First-principles data

| compound | space group | method | remark | highest optical phonon frequency at Γ [cm^-1] | expt. |
|---|---|---|---|---|---|
| In2S3 | I4_1md | DFT-PBEsol | without LO-TO splitting | 344 | In2S3 (tetragonal defect spinel, I41/amd): highest zone-centre phonon 367 cm⁻¹ (Raman scattering) |
| L12 CoNi3 | - | rVV10 | without LO-TO splitting | 274 | - |